{"formula": "marcasite-type OsP₂", "sg": "Pnnm", "case": "-0.8% axial strain in the [010] direction", "xc": "CHGNet 0.3.0+D3(BJ) (machine-learned potential)", "volume per atom [A^3/atom]": 14.4, "lab value": "unstrained OsP2 (Pnnm): volume 14.45 Å³/atom (120 K, diffraction)"}
{"formula": "MgSnO₂", "sg": "P2₁/m", "xc": "LAK", "volume per atom [A^3/atom]": 16.8}
{"formula": "BaSrTiRuO₆", "sg": "P4mm", "xc": "CHGNet 0.3.0 (machine-learned potential)", "volume per atom [A^3/atom]": 12.9}
{"formula": "CdZnO₂", "sg": "P3m1", "case": "under 5 GPa", "xc": "PBEsol", "volume per atom [A^3/atom]": 13.3}
{"formula": "VMoGe₄", "sg": "P6₂22", "xc": "PBE", "volume per atom [A^3/atom]": 16.6}
{"formula": "C15 HfZn₂", "sg": "Fd3̄m", "xc": "PBE", "volume per atom [A^3/atom]": 16.5, "lab value": "volume 16.34 Å³/atom (diffraction)"}
{"formula": "LaLuAl₂O₆", "sg": "I4̄2m", "case": "ε_biax = +1% in the (001) plane", "xc": "MACE-MPA-0 (machine-learned potential)", "volume per atom [A^3/atom]": 10.7}
{"formula": "delafossite CuAlO2", "sg": "R-3m", "xc": "PET-OMat-S (machine-learned potential)", "volume per atom [A^3/atom]": 10.2, "lab value": "volume 10.04 Å³/atom (diffraction)"}
{"formula": "CdO", "sg": "P6₃mc", "xc": "r2SCAN", "volume per atom [A^3/atom]": 16.3, "lab value": "CdO (Fm-3m): volume 12.94 Å³/atom (diffraction)"}
{"formula": "ZrSSe", "sg": "P3m1", "case": "-2.4% axial strain in the [112̄0] direction", "xc": "GFN1-xTB (tight binding)", "remark": "doubtful: it relaxed to a cell whose proportions differ from the given one's by over 8%", "volume per atom [A^3/atom]": 22.8}
{"formula": "Cu₁₂AlZnBi₂", "sg": "P6̄m2", "case": "-0.8% axial strain in the [112̄0] direction", "xc": "PET-MAD-S 1.6 (machine-learned potential)", "volume per atom [A^3/atom]": 13.9}
{"formula": "TiTaRu₂", "sg": "Fm3̄m", "xc": "PBEsol", "volume per atom [A^3/atom]": 14.8}
{"formula": "SbB₂As₃", "sg": "P6̄m2", "xc": "LDA", "volume per atom [A^3/atom]": 20.9}
{"formula": "Na₃Li₃P₂", "sg": "P3m1", "xc": "PBE", "volume per atom [A^3/atom]": 19.5}
{"formula": "Sc₃InN₄", "sg": "I4/mmm", "case": "ε_biax = +2% in the (001) plane", "xc": "PBEsol", "volume per atom [A^3/atom]": 11.8}
{"formula": "Sn₂CSiO₈", "sg": "Cmmm", "xc": "PBEsol", "volume per atom [A^3/atom]": 11.0}